DFT results

Cs4Rb2(O2)3 [Immm, #71] by r²SCAN -> formation energy from the elements -1.13 eV atom⁻¹
Na2TeO4 [P2/c, #13] by r²SCAN -> V/N 14.9 Å³ per atom [expt.: Na2TeO4 (Pbcn): volume 13.22 Å³/atom (diffraction)]
TlBiSF2 [P3m1, #156] by r2SCAN+rVV10 -> formation energy from the elements -1.60 eV atom⁻¹
alpha-B by r²SCAN -> net magnetic moment μ 0.00 μB/atom
Nb2CoB2 [P4/mbm, #127] by r²SCAN -> volumetric mass density 7.81 g/cm³, cohesion energy 6.66 eV atom⁻¹, total DOS at the Fermi energy 0.306 per eV per atom
ErPt2B2C [I4/mmm, #139] by r²SCAN -> V/N 12.7 Å³ per atom
LiGe2O3(OH)3 [Cm, #8] by r²SCAN -> V/N 8.3 Å³ per atom
LiLu2Pd3 [P4/mmm, #123], wavelength: 633, thickness: 10 by PBEsol, for the best-conducting or the mean polarisation -> lowest plasmon energy (best-conducting or mean polarization) 10.84 eV
Li3Cu2Be [Pmm2, #25] by r²SCAN -> formation energy from the elements 0.07 eV atom⁻¹
YAgSb2 [P4/nmm, #129] by GGA-PBEsol -> electrical resistivity due to phonon scattering at 300 K along the least resistive direction 14.22 μΩ-cm, ratio of the largest to the smallest principal resistivity 3.60, phonon contribution to the electrical resistivity at 77 K (Ziman formula) 3.44 μΩ-cm, temperature coefficient of the phonon-limited resistivity at 300 K 0.35 % per K, Drude scattering time τ at 300 K 10.5 fs, DFT-PBEsol intraband plasma frequency 4.98 eV
RaBaZnN2 [C2/m, #12] by HSE -> calculated direct band gap 2.20 eV, calculated band gap in the presence of spin-orbit coupling 1.91 eV
Cs3GaS3 [C2/m, #12] by r²SCAN -> formation energy from the elements -1.33 eV atom⁻¹
Lu3H4Br2 [P-3m1, #164] by r2SCAN+rVV10, from the optical spectrum -> Drude plasma frequency 2.34 eV
LaAgSb2 [P4/nmm, #129] by r2SCAN+rVV10 -> formation energy from the elements -0.86 eV atom⁻¹
CaPtH3 [Pm-3m, #221] by GGA-PBEsol -> electron-phonon-coupling-weighted log-average phonon energy 57.0 meV, λ × mean-squared phonon energy 2299 meV²
ScMoGe [P4/nmm, #129] by GGA-PBEsol -> formation energy from the elements -0.57 eV atom⁻¹
YP2O6F [I212121, #24] by LDA -> V/N 13.1 Å³ per atom
Rh2As [Fm-3m, #225] by PBEsol, Reuss's bound at 300 K -> BR (300 K, PBEsol) 209.9 GPa
Li3OsO4 [Cmmm, #65] by r2SCAN, from the optical spectrum -> Drude plasma frequency 2.34 eV
Hf2CuGaSb2 [P-4m2, #115] by r2SCAN+rVV10 -> photon-energy span of the hyperbolic band 0.00 eV, C*ab 12, L* 79, CIE a* -1, CIE 1976 colour parameter b* 12, smallest principal plasma frequency ħω_p 2.90 eV
BaTeO3 [P21/m, #11] by r²SCAN -> volumetric mass density 5.54 g/cm³, E_compound − E_competing phases -27 meV atom⁻¹, cohesion energy 4.66 eV atom⁻¹
CdGaSbSe [R3m, #160] by r²SCAN -> ion-clamped dielectric constant (r²SCAN) 10.15
NaBi5S8 [C2/m, #12] by r2SCAN+rVV10 -> net magnetic moment μ 0.00 μB/atom
KTe [P63/mmc, #194] by GGA-PBE -> V/N 43.1 Å³ per atom [expt.: volume 42.70 Å³/atom (diffraction)]
CaN2 [I4/mmm, #139] by r2SCAN+rVV10 -> max. eigenvalue of the ωp tensor 7.12 eV, range of the plasma energy ħω_p over all directions (highest minus lowest) 2.42 eV
Ti4RhPd [Cmmm, #65] by r²SCAN -> calculated bandgap 0.00 eV
γ-TiAl [P4/mmm, #123] by GGA-PBEsol -> formation energy from the elements -0.40 eV atom⁻¹ [expt.: formation enthalpy -72.7 kJ/mol]
K2Ba [P63/mmc, #194] by r²SCAN -> net magnetic moment μ 0.14 μB/atom
Sc2MoB6 [P6/mmm, #191] by linear response in r2SCAN -> λep (r2SCAN) 0.23
SnClF [Pnma, #62], gap: HSE06, wavelength: 532, thickness: 500 by HSE06 (with PBE's spin-orbit coupling added) -> calculated Eg^dir − Eg (with SOC) 0.04 eV
Ag9Cu8Ga21O36 [P-3m1], wavelength: 950, thickness: 10 by GGA-PBEsol -> CIE a* 7, CIE 1976 colour parameter b* -21, C*ab 22, planar-surface αs 61 %, visible light transmittance of a film 10 nm thick 92 %, photon-energy span of the hyperbolic band 0.60 eV
Na4BaP2 [R-3m, #166] by r2SCAN+rVV10 -> V/N 25.0 Å³ per atom